DFT results

CuSb$_{2}$Sn (I$\bar{4}$2d), 1.5 GPa | DFT (r2SCAN) | a-axis lattice constant 6.139 Å | lattice parameter c 12.21 Å | mass per unit volume 6.144 g/cm³ | mean nearest-neighbor separation 2.583 Å | shortest Sb–X distance (X in the first shell) 2.502 Å | d$_{max}$ from Sb to its first coordination shell 2.502 Å
MgNbRuAl (F-43m) | DFT-PBEsol | a-axis lattice constant 6.253 Å | mass per unit volume 6.664 g/cm³ | mean nearest-neighbor separation 2.708 Å
Li$_{2}$Rb$_{2}$S$_{4}$Zr (P2), C222 site ordering, fraction of unlike pairs = 100% | DFT-PBEsol | a-axis lattice constant 6.002 Å | b lattice parameter 5.979 Å | lattice parameter c 7.226 Å | mass per unit volume 2.845 g/cm³ | mean nearest-neighbor separation 2.660 Å
MoSe$_{8}$W$_{3}$ (P$\bar{6}$m2) | r2SCAN+D3(BJ) | a-axis lattice constant 3.300 Å | lattice parameter c 26.11 Å | mass per unit volume 8.625 g/cm³ | mean nearest-neighbor separation 2.529 Å
Mo$_{2}$NiW$_{2}$ (P1), +0.75% (001) biaxial strain | DFT (r2SCAN) | a-axis lattice constant 3.228 Å | b lattice parameter 5.047 Å | lattice parameter c 5.126 Å | mass per unit volume 13.67 g/cm³ | mean nearest-neighbor separation 2.651 Å | shortest W–X distance (X in the first shell) 2.647 Å
ScRhGe (P-62m), +1.6% uniaxial strain along [11-20] | DFT (r2SCAN) | a-axis lattice constant 6.675 Å | lattice parameter c 3.815 Å | mass per unit volume 7.394 g/cm³ | mean nearest-neighbor separation 2.612 Å | shortest Rh–X distance (X in the first shell) 2.511 Å | d$_{max}$ from Rh to its first coordination shell 3.123 Å; vs expt.: unstrained ScRhGe (P-62m): a = 6.672, c = 3.794 Å
GaIr (Pnma) | DFT (r2SCAN) | a-axis lattice constant 6.133 Å | b lattice parameter 2.964 Å | lattice parameter c 6.531 Å | mass per unit volume 14.66 g/cm³ | mean nearest-neighbor separation 2.542 Å | closest interatomic contact involving iridium 2.542 Å
LaMnNSi (P4/nmm), spin polarization neglected | DFT-PBEsol | a-axis lattice constant 3.765 Å | lattice parameter c 8.506 Å | mass per unit volume 6.499 g/cm³ | mean nearest-neighbor separation 2.089 Å